Calculated properties

Within r²SCAN, Li2TiN2 [Ibca] is found to have an energy of formation of -1.3 eV per atom.
CsHf<sub>3</sub>N<sub>4</sub> [R-3m] was studied in r²SCAN, where its energy of formation equals -1.6 eV per atom.
Within r²SCAN, O<sub>11</sub>Sr<sub>4</sub>Zr<sub>4</sub> [Pm] is found to have an energy of formation of -3.4 eV per atom.
CsPd<sub>6</sub>Te<sub>2</sub> [P4/mmm] was studied in r2SCAN+rVV10, where its energy of formation equals -0.3 eV per atom.
Experimentally, AlP (F-43m) has a formation enthalpy of -160 kJ/mol (298 K, thermochemical tables). Within r²SCAN, aluminium phosphide [I-43d] is found to have an energy of formation of -0.5 eV per atom.
Heusler Pd2MnSb [Fm-3m] was studied in r²SCAN, where its energy of formation equals -0.4 eV per atom.
Within r²SCAN, F<sub>30</sub>GeHfMg<sub>4</sub>Sn<sub>4</sub> [P1] is found to have an energy of formation of -3.2 eV per atom.
Within r²SCAN, Al<sub>3</sub>B<sub>6</sub>KO<sub>18</sub>Sr<sub>4</sub> [R-3] is found to have an energy of formation of -2.9 eV per atom.
MoNNb<sub>11</sub>O<sub>39</sub>Sr<sub>8</sub>Tl<sub>4</sub> [P1] was studied in r2SCANh, where its energy of formation equals -2.8 eV per atom.
RaIn2Te4 [I422] was studied in r2SCAN+rVV10, where its energy of formation equals -0.9 eV per atom.
Within r2SCAN+rVV10, Li3InO3 [P1] is found to have an energy of formation of -2.0 eV per atom.
Within r²SCAN, LiCaZnSiC6 [P3m1] is found to have an energy of formation of -0.2 eV per atom.